First-principles data

Calculations on RbCsAg3AuSb2 (Cm, monoclinic) with r2SCAN yield an effective mass of electrons of 0.33 m₀.
With r²SCAN-L, we obtain for YPtGe3 (I4mm) a formation enthalpy of -0.5 eV atom⁻¹.
With r2SCAN, we obtain for Ru$_{2}$Nb (#139) an atomic volume of 15 A^3/atom.
Calculations on AlIn$_{4}$N$_{5}$ (#160) (uniaxial strain ε = -3% along [1$\bar{1}$00]) with PBEsol yield an atomic volume of 14 A^3/atom.
With MACE-MPA-0 (machine-learned potential), we obtain for Al$_{2}$Fe$_{7}$ (#164) (biaxially strained by +2.4% in the (0001) plane) (remark: without LO-TO splitting) an ω$_{max}$(Γ) of 327 cm⁻¹.
Calculations on ZnHgMg$_{2}$Te$_{4}$ (#160) with r²SCAN+D3(BJ) yield a formation enthalpy of -0.7 eV atom⁻¹.
With DD-RSH-CAM, we obtain for Al$_{2}$CuLiO$_{4}$ (#166) (1/1 SL) a computed E$_{g}$ of 4.7 eV.
Calculations on CuMg$_{2}$Si$_{2}$ (#127) with PET-OMAD-S (machine-learned potential) yield an atomic volume of 16 A^3/atom.
Calculations on Pb3Sn2S3Se2 (R3m) (at 2 GPa) with PBEsol yield an atomic volume of 25 A^3/atom.
Calculations on GaCuSr (#129) (at the lattice parameters of SrRhGa) with r2SCAN yield a density of states N(E) averaged over approximately E$_{F}$ ± 0.2 eV of 0.669 states/eV per atom, an isotropically averaged Drude plasma energy of 4.348 eV, an ab-plane unscreened plasma frequency of 5.007 eV, a ħω_p,c of 2.563 eV, a direction-averaged ρλ of 14.10 10⁻¹⁶ Ω m² and an ab-plane ρ × λ of 10.69 10⁻¹⁶ Ω m².
Calculations on ZnCd$_{3}$Mg$_{2}$Se$_{6}$ (#21) with PBEsol yield a bulk modulus B of 52 GPa.
Calculations on SnCoCa (#129) with PBEsol+DMFT yield a computed E$_{g}$ of 0.0 eV.
With PBEsol, we obtain for Ga$_{4}$CN$_{2}$O (#121) an atomic volume of 12 A^3/atom.
Calculations on Mo$_{5}$W (#12) with HSE12s yield a density of states N(E) averaged over approximately E$_{F}$ ± 0.2 eV of 0.426 states/eV per atom.
With PBEsol, we obtain for KScTe$_{2}$ (#164) (at the lattice parameters of ScAgTe$_{2}$) a lowest zone-center optical phonon frequency (negative if imaginary) of 129.8 cm⁻¹.
Calculations on Ga$_{2}$InN$_{3}$ (#44) with PET-OMAD-S (machine-learned potential) yield an atomic volume of 13 A^3/atom.
With PBEsol, we obtain for SrRhGe3 (I4mm) a c$_{33}$ of 151.8 GPa, a c$_{44}$ of 40.61 GPa, an isotropically averaged Drude plasma energy of 4.179 eV, an ab-plane unscreened plasma frequency of 3.913 eV, a ħω_p,c of 4.665 eV and a direction-averaged ρλ of 18.31 10⁻¹⁶ Ω m².
Calculations on tetragonal barium peroxide ([001]–[110] shear strain: +2.4%) with PBEsol yield a lowest zone-center optical phonon frequency (negative if imaginary) of 161.3 cm⁻¹, an average electronic part of the relative permittivity of 3.678 and a static refractive index n(0) averaged over directions of 1.918. In experiments on unstrained BaO2 (I4/mmm), the refractive index is 1.775 (at 589 nm, middle principal value).
With PBEsol, we obtain for Al$_{2}$NbTi (#225) (remark: doubtful) a density of states N(E) averaged over approximately E$_{F}$ ± 0.2 eV of 1.016 states/eV per atom.
Calculations on A15 InNb$_{3}$ (biaxially strained by -0.5% in the (110) plane) with LDA (VWN) yield a density of states N(E) averaged over approximately E$_{F}$ ± 0.2 eV of 1.575 states/eV per atom.
With PBEsol, we obtain for wurtzite-stannite Cu2CdGeS4 (Pmn21) an atomic volume of 19 A^3/atom. Experiment gives it a volume of 19.85 Å³/atom (diffraction).
Calculations on Co$_{2}$SbAsS$_{2}$ (#4) (uniaxial [001] strain of +3%, laterally clamped) with PET-OMat-S+D3(BJ) (machine-learned potential) (remark: without LO-TO splitting) yield an ω$_{max}$(Γ) of 376 cm⁻¹.
Calculations on CsK2AsO4 (I-42m) (at 5 GPa) with r2SCAN (remark: without LO-TO splitting) yield an ω$_{max}$(Γ) of 819 cm⁻¹.
With PBEsol, we obtain for InAgZr$_{6}$ (#200) an electrical resistivity at 300 K of 41 μΩ·cm.